Simulation summary

1. Hf3Zr2CN4 (#160): PET-OMat-S (machine-learned potential) bulk modulus 242 GPa
2. CuPt-type InGaAs2: PBE formation enthalpy -0.27 eV atom⁻¹
3. HfGeSi2O8 (#35): PBEsol (remark: without LO-TO splitting) ω_max(Γ) 887 cm⁻¹
4. Cs2CdPbH6 (Fm-3m): MS2 density of states N(E) averaged over approximately E_F ± 0.2 eV 0.072 states/eV per atom
5. fluorite calcium fluoride, at 2.5 GPa: B3LYP computed band gap E_g 9.95 eV; vs observed: CaF2 (Fm-3m) at ambient pressure: optical gap 11.11 eV (single crystal, synchrotron normal-incidence reflectance)
6. Sr3Fe2O5I2 (#139): PBE+D3(BJ) theoretical density 5.405 g/cm³, mean nearest-neighbour (NN) spacing 2.343 Å, unit cell dimension a 3.954 Å, cell parameter along the c axis 27.83 Å, ⟨d⟩ from the I site to its 18 NNs 3.862 Å
7. GaAlP2 (P3m1), -2.4% biaxial strain in the (11-20) plane: SevenNet-l3i5 (machine-learned potential) mean atomic volume 20.2 Å³ per atom
8. HgCdSeTe (#6): SCAN (remark: doubtful: it includes the strain energy of another functional's geometry) ΔE relative to the Pmm2 configuration -1.815 meV/atom
9. nickel(II) telluride, atomically thin sheet, +1.2% biaxial strain in its plane: PBE (remark: doubtful) E_strain 1.234 meV/atom
10. Cs2Pb2Cl5Br (#65): PET-OMAD-S (machine-learned potential) mean atomic volume 36.4 Å³ per atom
11. indium gallium selenide InGa3Se4 (#156): PBE+D3(BJ) mean atomic volume 25.7 Å³ per atom
12. HfSnS4 (Cmmm): PBEsol mean atomic volume 22.5 Å³ per atom
13. epsilon-Bi2O3 (Pccn), -0.5% biaxial strain in the (100) plane: PBE+D3 E_strain 0.227 meV/atom, mean biaxial stress (tension positive) -0.405 GPa
14. hafnium tantalum carbide Hf2Ta3C5 (#166): PBEsol unit cell dimension a 3.180 Å, cell parameter along the c axis 39.05 Å, theoretical density 13.98 g/cm³, mean nearest-neighbour (NN) spacing 2.239 Å, shortest Ta–neighbor distance in the first coordination shell 2.228 Å, largest Ta–ligand distance in the first coordination shell 2.230 Å
15. TiRu2Al intermetallic (#123), +1% uniaxial strain along [001]: SevenNet-0 (machine-learned potential) mean atomic volume 14.2 Å³ per atom
16. CuPt-ordered copper gallium sulfide: PBE formation enthalpy -0.40 eV atom⁻¹